Simulation summary

- Li2CuTaSe4 (space group P-42m, No. 111): HSE06 calculated minimum vertical gap between the valence and conduction bands 3.23 eV, crystallographic density D$_{x}$ 4.21 g/cm3, E$_{compound}$ − E$_{competing}$ phases 0 meV atom⁻¹
- Hg$_{6}$Ca$_{5}$O$_{11}$ (space group Cmcm): r²SCAN0 calculated minimum vertical gap between the valence and conduction bands 4.79 eV, crystallographic density D$_{x}$ 5.70 g/cm3, E$_{compound}$ − E$_{competing}$ phases 76 meV atom⁻¹
- TiRaO$_{3}$ (space group R3m): HSE06 calculated minimum vertical gap between the valence and conduction bands 4.75 eV
- CuSbTeSe (space group P6$_{3}$mc): HSE06 calculated minimum vertical gap between the valence and conduction bands 1.25 eV, bandgap calculated with spin–orbit coupling (SOC) 0.82 eV, crystallographic density D$_{x}$ 6.21 g/cm3, E$_{compound}$ − E$_{competing}$ phases 37 meV atom⁻¹
- CuAl2Si2As5 (space group P1): HSE06 calculated minimum vertical gap between the valence and conduction bands 1.43 eV
- KCuAl2Te4 (space group I41/acd): HSE06 calculated minimum vertical gap between the valence and conduction bands 2.67 eV
- GaGeO$_{2}$N (space group C2/m): r²SCAN calculated minimum vertical gap between the valence and conduction bands 3.13 eV
- Be2SnAs6 (space group C2/m): HSE06 calculated minimum vertical gap between the valence and conduction bands 0.52 eV
- Ag2InGaTe4 (space group I-4): HSE06 calculated minimum vertical gap between the valence and conduction bands 1.13 eV [experiment: AgGa0.5In0.5Te2 (alloy, I-42d): band gap = 1.16 eV (film, 295 K, optical absorption edge)]
- TlPbTa$_{3}$O$_{10}$TeF$_{2}$ (space group P2$_{1}$2$_{1}$2$_{1}$): HSE06 calculated minimum vertical gap between the valence and conduction bands 4.75 eV
- HgAg$_{2}$GeTe$_{4}$ (space group I$\bar{4}$): HSE06 calculated minimum vertical gap between the valence and conduction bands 0.55 eV
- AlAsS (space group P2$_{1}$3): HSE06 calculated minimum vertical gap between the valence and conduction bands 2.46 eV, bandgap calculated with spin–orbit coupling (SOC) 1.96 eV